First-principles data

* Mo4AlRuN2 in P-6m2, (2+2) SL: AM05 density of electronic states g(E) within roughly 0.4 eV on either side of the Fermi level 0.677 states/eV per atom
* MnIr2Co in P4/mmm: r2SCAN+rVV10 (remark: doubtful) density of electronic states g(E) within roughly 0.4 eV on either side of the Fermi level 0.768 states/eV per atom, spin polarization around the Fermi energy 39.17 %, Hill-averaged shear modulus GH 131.9 GPa, Young's modulus (Voigt–Reuss–Hill average) 332.8 GPa, C11 357.3 GPa, C12 127.0 GPa
* NiAuSn4 in P4/mmm: LDA (VWN) density of electronic states g(E) within roughly 0.4 eV on either side of the Fermi level 0.467 states/eV per atom
* UPS in P4/nmm: DFT-PBEsol density of electronic states g(E) within roughly 0.4 eV on either side of the Fermi level 1.566 states/eV per atom, spin polarization around the Fermi energy 60.83 %, largest atomic spin magnetic moment 1.663 μ_B; vs measured: ordered moment = 1.6 μB (ZrSiS type, for U)
* TiVB2 in Pmc21, 2 + 2 superlattice: DFT (LDA) density of electronic states g(E) within roughly 0.4 eV on either side of the Fermi level 0.433 states/eV per atom
* TaNbS in P4mm, (1+1) SL: GAM density of electronic states g(E) within roughly 0.4 eV on either side of the Fermi level 0.543 states/eV per atom
* Sc2AgMg in Cmcm: MS2 density of electronic states g(E) within roughly 0.4 eV on either side of the Fermi level 0.869 states/eV per atom
* FePtNiCu in I-4m2: DFT-PBEsol density of electronic states g(E) within roughly 0.4 eV on either side of the Fermi level 0.641 states/eV per atom, spin polarization around the Fermi energy -33.81 %, largest atomic spin magnetic moment 2.941 μ_B
* Ba2PtCuBi2 in P-6m2: DFT-r2SCAN density of electronic states g(E) within roughly 0.4 eV on either side of the Fermi level 0.466 states/eV per atom
* PdCuTe2Se2 in P2/m, (1+1) SL: DFT-r2SCAN density of electronic states g(E) within roughly 0.4 eV on either side of the Fermi level 0.517 states/eV per atom
* Cr2CN in P-6m2, 1 + 1 superlattice: r2SCAN-L density of electronic states g(E) within roughly 0.4 eV on either side of the Fermi level 0.542 states/eV per atom
* CoRhIn4 in Pmmm, (2+2) SL: DFT-r2SCAN density of electronic states g(E) within roughly 0.4 eV on either side of the Fermi level 0.553 states/eV per atom
* Zr3Ti3CN2 in P31m, (1+1) SL: DFT-PBEsol density of electronic states g(E) within roughly 0.4 eV on either side of the Fermi level 0.847 states/eV per atom, spin polarization around the Fermi energy -0.98 %, highest Γ-point phonon frequency of the simulation cell 610.3 cm^-1, largest atomic spin magnetic moment 0.056 μ_B
* CoNi in P4/nmm: mBEEF density of electronic states g(E) within roughly 0.4 eV on either side of the Fermi level 0.921 states/eV per atom, spin polarization around the Fermi energy -71.26 %, largest atomic spin magnetic moment 1.907 μ_B; vs measured: CoNi (alloy, Fm-3m): ordered moment = 1.8 μB (for Co, neutron diffuse scattering)
* Cs5KSbAs in P3m1, (2+2) SL: DFT-PBEsol density of electronic states g(E) within roughly 0.4 eV on either side of the Fermi level 0.504 states/eV per atom
* SmCoSi in P4/nmm: DFT-PBEsol density of electronic states g(E) within roughly 0.4 eV on either side of the Fermi level 2.870 states/eV per atom, spin polarization around the Fermi energy 77.42 %, largest atomic spin magnetic moment 5.487 μ_B
* BaNiS3 in P63/mmc: OFR2 density of electronic states g(E) within roughly 0.4 eV on either side of the Fermi level 0.414 states/eV per atom
* CaLaTeSe in P4/mmm, (3+3) SL: vdW-DF-cx density of electronic states g(E) within roughly 0.4 eV on either side of the Fermi level 0.379 states/eV per atom
* Sc3Cu2 in P-3m1: DFT-r2SCAN density of electronic states g(E) within roughly 0.4 eV on either side of the Fermi level 0.837 states/eV per atom
* NbNiPt in Pmmm, (1+1) SL: LDA (VWN) density of electronic states g(E) within roughly 0.4 eV on either side of the Fermi level 0.708 states/eV per atom
* SrPt3B in P4mm: DFT (LDA) density of electronic states g(E) within roughly 0.4 eV on either side of the Fermi level 0.369 states/eV per atom
* Hf4Cr2ZnCd in Pmmm, (1+1) SL: TM density of electronic states g(E) within roughly 0.4 eV on either side of the Fermi level 1.025 states/eV per atom
* Ca2LaGeN in P4/mmm: DFT-PBEsol density of electronic states g(E) within roughly 0.4 eV on either side of the Fermi level 0.092 states/eV per atom, Hill-averaged shear modulus GH 54.07 GPa, Young's modulus (Voigt–Reuss–Hill average) 128.9 GPa, C11 142.2 GPa, C12 30.56 GPa, C13 30.60 GPa
* ScNi in Pm-3m: DFT-PBEsol density of electronic states g(E) within roughly 0.4 eV on either side of the Fermi level 0.697 states/eV per atom